Formula, Symmetry, Functional, Energy of formation [eV per atom], expt.
manganese(II) sulfide, I-4m2, DFT (PBEsol), -0.56, "MnS (Fm-3m): formation enthalpy -214 kJ/mol (298 K, thermochemical tables)"
AuCa4, Pm-3m, DFT (PBEsol), -0.29, -